First-principles data

Ba₃W₂O₉ (R3̄m) | DD-r²SCANH | calculated maximum bandgap in the neighbourhood of the Fermi energy 5.035 eV | calculated HOMO-LUMO energy gap ΔEHL 5.035 eV
distrontium stannate (Cmce), Ti replacing Sn, 1 in every 4 substituted | vdW-DF2 | calculated maximum bandgap in the neighbourhood of the Fermi energy 3.483 eV | calculated HOMO-LUMO energy gap ΔEHL 3.483 eV; vs experimental value: undoped Sr2SnO4 (Cmce): optical gap 4.6 eV (roughly, at an unstated temperature, by optical absorption)
calcium magnesium nitride (P3̄m1) | hybrid DFT (HSE06) | calculated maximum bandgap in the neighbourhood of the Fermi energy 3.269 eV | calculated HOMO-LUMO energy gap ΔEHL 3.269 eV; vs experimental value: band gap 3.2 eV (trigonal P-3m1, powder, 300 K, diffuse reflectance)
H₃GaNF₃ (C2), Al replacing Ga, 1 in every 6 substituted | hybrid DFT (HSE06) (remark: doubtful: the cell isn't fully relaxed) | calculated maximum bandgap in the neighbourhood of the Fermi energy 7.699 eV | calculated HOMO-LUMO energy gap ΔEHL 7.699 eV
Cd₃ZnSe₂Te₂ (Amm2), neutral missing Se atom (next to 2 Cd and 2 Zn), 32-site supercell | DFT-LDA | calculated maximum bandgap in the neighbourhood of the Fermi energy 0.905 eV | calculated HOMO-LUMO energy gap ΔEHL 0.905 eV
Sc₄InN₅ (R3̄m), neutral missing Sc atom (site 1 of 2), 30-site supercell | DFT (r2SCAN) (remark: doubtful: the moment doesn't fit the electron count, so bands are partly filled on this k-mesh) | calculated maximum bandgap in the neighbourhood of the Fermi energy 1.427 eV | calculated HOMO-LUMO energy gap ΔEHL 0.000 eV
PbB₂Se₄ (I422), P replacing Se, 1 in every 16 substituted | r²SCAN+rVV10 | calculated maximum bandgap in the neighbourhood of the Fermi energy 1.562 eV | calculated HOMO-LUMO energy gap ΔEHL 0.083 eV
K3NaFeCl6 (R-3c), Sr substituting for K, 1 in 12 | sX-LDA (remark: doubtful: the cells may differ in a second way, such as a distortion that only some of them made, so their differences needn't come from the stated change) | calculated maximum bandgap in the neighbourhood of the Fermi energy 3.704 eV
NbSeI₃ (C2/c) | HSE06+D3 | calculated maximum bandgap in the neighbourhood of the Fermi energy 1.585 eV | calculated HOMO-LUMO energy gap ΔEHL 1.585 eV
ZrGeO4 (C2/c) | vdW-DF2 | calculated maximum bandgap in the neighbourhood of the Fermi energy 4.055 eV | calculated HOMO-LUMO energy gap ΔEHL 4.055 eV
Ba2SnBi2 (Cc), Sr substituting for Ba (7-fold site), 1 in 12 | hybrid DFT (HSE06) | calculated maximum bandgap in the neighbourhood of the Fermi energy 0.298 eV | calculated HOMO-LUMO energy gap ΔEHL 0.298 eV
Ga₂TaSbO₈ (Cmmm) | DFT (r2SCAN) | calculated maximum bandgap in the neighbourhood of the Fermi energy 2.346 eV | calculated HOMO-LUMO energy gap ΔEHL 2.346 eV
3C-SiC (F-43m) | DFT-LDA | calculated maximum bandgap in the neighbourhood of the Fermi energy 1.304 eV | calculated HOMO-LUMO energy gap ΔEHL 1.304 eV; vs experimental value: band gap 2.4 eV (beta)
post-perovskite MgGeO3 (Cmcm) | BLYP | calculated maximum bandgap in the neighbourhood of the Fermi energy 2.727 eV | calculated HOMO-LUMO energy gap ΔEHL 2.727 eV; vs experimental value: MgGeO3 (Pbca): optical gap 5.68 eV (polycrystal, 295 K, diffuse reflectance)
AcHBrI (R3m) | HSE06+SOC | calculated maximum bandgap in the neighbourhood of the Fermi energy 4.442 eV | calculated HOMO-LUMO energy gap ΔEHL 4.442 eV
Al₂Ge₂O₇ (P2₁/m), neutral Al on the Ge site (site 1 of 2), 44-site supercell | MS-B86bl | calculated maximum bandgap in the neighbourhood of the Fermi energy 2.510 eV | calculated HOMO-LUMO energy gap ΔEHL 1.087 eV
Ag3PSe4 (Pmn21) | DSH | calculated maximum bandgap in the neighbourhood of the Fermi energy 1.676 eV | calculated HOMO-LUMO energy gap ΔEHL 1.676 eV
K₂CaSnO₄ (P2/m) | LMBJ | calculated maximum bandgap in the neighbourhood of the Fermi energy 4.480 eV | calculated HOMO-LUMO energy gap ΔEHL 4.480 eV
In₂PbCl₂Br₂ (P1̄), Sn replacing Pb, 1 in every 5 substituted | hybrid DFT (HSE06) | calculated maximum bandgap in the neighbourhood of the Fermi energy 2.414 eV | calculated HOMO-LUMO energy gap ΔEHL 2.414 eV
Cd₈S₃Se₅ (P3m1), neutral Se self-interstitial, 48-site supercell | hybrid DFT (HSE06) | calculated maximum bandgap in the neighbourhood of the Fermi energy 1.540 eV | calculated HOMO-LUMO energy gap ΔEHL 1.540 eV
SrLa2HfO6 (R3), S substituting for O (next to 1 Hf, 2 La and 1 Sr), 1 in 18 | hybrid DFT (HSE06) | calculated maximum bandgap in the neighbourhood of the Fermi energy 4.924 eV | calculated HOMO-LUMO energy gap ΔEHL 4.924 eV
GaAlBN₃ (P2₁), Zn replacing B, 1 in every 6 substituted | hybrid DFT (HSE06) | calculated maximum bandgap in the neighbourhood of the Fermi energy 4.371 eV | calculated HOMO-LUMO energy gap ΔEHL 0.000 eV | net spin magnetisation per cell 1 Bohr magnetons | largest atomic spin magnetic moment 0.229 Bohr magnetons
LiScRhSb (F4̄3m) | r²SCAN+D3(BJ) | calculated maximum bandgap in the neighbourhood of the Fermi energy 1.045 eV | calculated HOMO-LUMO energy gap ΔEHL 1.045 eV
chalcopyrite cadmium silicon diphosphide | PBEsol+D3(BJ) | calculated maximum bandgap in the neighbourhood of the Fermi energy 1.253 eV | calculated HOMO-LUMO energy gap ΔEHL 1.253 eV; vs experimental value: band gap 2.2 eV
AgAsS (Pnma), neutral missing S atom, 48-site supercell | hybrid DFT (HSE06) | calculated maximum bandgap in the neighbourhood of the Fermi energy 0.869 eV | calculated HOMO-LUMO energy gap ΔEHL 0.869 eV
chalcopyrite cadmium germanium diarsenide, Mg replacing Ge, with 25% magnesium | hybrid DFT (HSE06) | calculated maximum bandgap in the neighbourhood of the Fermi energy 0.380 eV | calculated HOMO-LUMO energy gap ΔEHL 0.000 eV; vs experimental value: undoped CdGeAs2 (I-42d): band gap 0.57 eV
Sb₆S₂Te₇ (C2/m), I replacing Te (site 2 of 4), 1 in every 21 substituted | r²SCAN+D3(BJ) (remark: doubtful: the cells may differ in a second way, such as a distortion that only some of them made, so their differences needn't come from the stated change) | calculated maximum bandgap in the neighbourhood of the Fermi energy 0.246 eV
K3SiTe3 (C2/m), neutral Si vacancy, 28-atom cell | hybrid DFT (HSE06) | calculated maximum bandgap in the neighbourhood of the Fermi energy 1.463 eV | calculated HOMO-LUMO energy gap ΔEHL 1.463 eV
InAl3B2As6 (P1), Hg substituting for B (site 1 of 2), 1 in 4 | AM05 | calculated maximum bandgap in the neighbourhood of the Fermi energy 0.206 eV | calculated HOMO-LUMO energy gap ΔEHL 0.000 eV
wurtz-stannite Cu₂CdSiS₄, O replacing S (site 1 of 3), 1 in every 16 substituted | r²SCAN+D4 | calculated maximum bandgap in the neighbourhood of the Fermi energy 1.449 eV | calculated HOMO-LUMO energy gap ΔEHL 1.449 eV; vs experimental value: undoped Cu2CdSiS4 (Pmn21): band gap 2.52 eV (powder, UV/Vis/NIR diffuse reflectance)
LaCu₂BiO₂Te₂ (P4mm), Sn replacing Bi, 1 in every 4 substituted | DFT (r2SCAN) | calculated maximum bandgap in the neighbourhood of the Fermi energy 0.506 eV | calculated HOMO-LUMO energy gap ΔEHL 0.000 eV
RbCdGeAs₂ (P1̄) | hybrid DFT (HSE06) | calculated maximum bandgap in the neighbourhood of the Fermi energy 1.327 eV | calculated HOMO-LUMO energy gap ΔEHL 1.327 eV